r2SCAN gives La2BaSi28N40 (space group #1) a volume of 12.0 Å³ per atom.
r²SCAN+rVV10 gives Sb2TeSe2 (space group Pnma) a volume of 29.4 Å³ per atom. When Sb2TeSe2 (R3m) is measured, the volume is 28.79 Å³/atom (diffraction).
r2SCAN gives Sn2Be2AsP3 (space group #5) a volume of 20.5 Å³ per atom.
r²SCANh predicts that HgRb2H4 (space group #63) has a volume of 21.6 Å³ per atom.